HfTiTa4 intermetallic (No. 216) was studied in BEEF-vdW, where its computed bandgap equals 0.00 eV.

Within DFT (LDA), cadmium tin selenide (Cd3SnSe4) (No. 121) is found to have a computed bandgap of 0.82 eV.

Hg3Zn5S7Se (No. 156) was studied in r2SCAN+SOC, where its ΔH_f equals -0.67 eV atom⁻¹.

Within BLYP, Rb2MgSiTe4 (No. 121) is found to have a min. optical phonon freq. at Γ (imag. as negative) of 30.37 cm⁻¹.

Within rVV10, niobium sulfide (Nb2S5) (No. 11) (remark: doubtful) is found to have a directionally averaged hole effective mass (harmonic mean) of 0.510 m₀.

magnesium zinc oxide (MgZn2O3) (No. 156) (under 5 GPa) was studied in hybrid DFT (HSE06), where its computed minimum direct energy gap equals 3.066 eV. Experiment gives MgZn2O3 (alloy, P63mc) a band gap of 3.99 eV (film, optical transmission).

Within r2SCAN+rVV10, titanium tungsten carbide (TiWC2) (No. 160) is found to have a ΔH_f of -0.64 eV atom⁻¹.

PbCd3Se2S2 (C2) (+1.5% shear strain between [001] and [010]) was studied in DFT (PBEsol), where its min. optical phonon freq. at Γ (imag. as negative) equals 32.90 cm⁻¹, its mean high-frequency relative permittivity equals 7.224 and its static refractive index n(0) averaged over directions equals 2.688.

ZnCdAl2Cl8 (P1) was studied in DFT (LDA), where its computed minimum direct energy gap equals 3.620 eV.

magnesium bismuth fluoride (MgBi2F8) (No. 12) was studied in HSE06+D3(BJ), where its ΔH_f equals -2.79 eV atom⁻¹.

strontium manganese tin oxide (Sr2MnSnO6) (No. 87) (under biaxial strain of +1.2% in the (001) plane) was studied in PET-OMat-S (machine-learned potential), where its strain energy equals 2.916 meV atom⁻¹ and its average in-plane normal stress (+ tensile, − compressive) equals 3.034 GPa.

Zn2STe (No. 160) was studied in PET-OMAD-S (machine-learned potential), where its average lattice thermal conductivity at room temperature equals 9.782 W m⁻¹ K⁻¹, its lattice thermal conductivity perpendicular to the c axis at room temperature equals 10.18 W m⁻¹ K⁻¹, its c-axis lattice thermal conductivity at room temperature equals 8.995 W m⁻¹ K⁻¹ and its average κ_L at room temperature (isotopically pure) equals 10.19 W m⁻¹ K⁻¹.

Within hybrid DFT (HSE06), SrCuPF (No. 129) (same cell size and shape as SrCuAsF) is found to have a min. optical phonon freq. at Γ (imag. as negative) of 57.95 cm⁻¹.

BaRh (P63/mmc) was studied in HSE03, where its cell volume per atom equals 30.1 A^3/atom.

Ba2PbS3 (P-3m1) was studied in DFT (PBEsol) (remark: doubtful), where its average lattice thermal conductivity at room temperature equals 1.133 W m⁻¹ K⁻¹ and its c-axis lattice thermal conductivity at room temperature equals 0.972 W m⁻¹ K⁻¹.

Within DFT (r2SCAN), tungsten molybdenum carbide (WMoC2) (No. 174) is found to have a D_calc of 11.40 g cm⁻³, a ⟨d_NN⟩ of 2.056 Å, a unit-cell edge length a of 5.194 Å, a lattice parameter c of 5.684 Å and a mean distance between the Mo site and its first-shell neighbors of 2.081 Å.

Ta2CN (P3m1) was studied in DFT (PBEsol) (remark: without LO-TO splitting), where its highest-frequency Γ mode without LO–TO splitting equals 689 cm⁻¹.

Nb2PtAu intermetallic (No. 65) was studied in DFT (r2SCAN), where its cell volume per atom equals 16.7 A^3/atom.

Within DD-RSH-CAM, InSiS3 (No. 162) is found to have a computed bandgap of 2.50 eV.

Within hybrid DFT (HSE06), Ba2La2Cu2S4TeSe (No. 38) is found to have a mean Te–neighbor distance (2 nearest neighbors) of 2.643 Å.

barium copper palladium oxide (Ba4CuPdO6) (No. 12) was studied in DFT (r2SCAN), where its density of states N(E) averaged over approximately E_F ± 0.4 eV equals 0.181 states/eV per atom.

stannite Cu2CdSnS4 (I-42m) was studied in hybrid DFT (HSE06), where its ΔH_f equals -0.52 eV atom⁻¹.

Within SevenNet-0 (machine-learned potential), 2H-gold (-1% uniaxial deformation along [11-20]) is found to have a cell volume per atom of 18.1 A^3/atom. As measured, unstrained Au (P63/mmc) has a volume of 17.77 Å³/atom (diffraction).

sodium thallium indium bromide (Na2TlInBr4) (No. 10) was studied in DFT (r2SCAN), where its unit-cell edge length a equals 7.566 Å, its length of lattice vector b equals 4.369 Å, its lattice parameter c equals 7.995 Å, its D_calc equals 4.534 g cm⁻³, its ⟨d_NN⟩ equals 3.083 Å and its conventional-cell β equals 108.4 degrees.